Cd6BeSeTe6 (R3m)
functional: PBEsol
enthalpy of formation: -0.33 eV per atom

RhRuHf2 (Fm-3m), using the Ti2RuRh cell parameters
functional: LDA (VWN)
D(E) averaged from about 0.2 eV below to about 0.2 eV above EF: 0.633 states/eV per atom
mean carrier speed at the Fermi energy: 4.942 10⁵ m/s

AlMoNbTi (P4mm)
functional: PBEsol
lowest Γ-point phonon frequency excluding acoustic modes (imaginary reported as negative): 156.4 cm^-1
phonon-limited in-plane resistivity ρab at 300 K: 21.28 μΩ-cm
ρc (phonon-limited, 300 K): 29.27 μΩ-cm
electron-phonon interaction constant lambda: 0.201
electronic mean free path at T = 300 K: 10.45 nm

La2MgSiO6 (R-3)
functional: MACE-MPA-0 (machine-learned potential)
elastic stiffness constant C44: 89.39 GPa
Poisson's ratio from the Hill-averaged bulk and shear moduli: 0.280
longitudinal acoustic velocity (polycrystalline average): 6.774 km s⁻¹
speed of sound (shear waves, polycrystal): 3.748 km s⁻¹
Debye temperature from elastic constants: 553.8 K

Mo3TaHf2 (P4mm)
functional: PBEsol
enthalpy of formation: -0.08 eV per atom

AgAlS2 (silver aluminum sulfide) (P3m1), ε_biax = +3% in the (0001) plane, all other strains zero
functional: WC
calculated smallest direct gap: 1.762 eV
experimental value: unstrained AgAlS2 (I-42d): band gap = 3.13 eV (single crystal, room-temperature gap)

GaNiMg4 (I422)
functional: PBEsol
D(E) averaged from about 0.2 eV below to about 0.2 eV above EF: 0.386 states/eV per atom
VRH shear modulus G: 26.74 GPa
modulus of elasticity (Hill average): 70.04 GPa
elastic stiffness constant C11: 77.48 GPa
elastic stiffness constant C12: 58.65 GPa
elastic stiffness constant C13: 42.96 GPa

Cd5Rb (P6/mmm), using the RbAu5 cell parameters
functional: r2SCAN+SOC
D(E) averaged from about 0.2 eV below to about 0.2 eV above EF: 0.428 states/eV per atom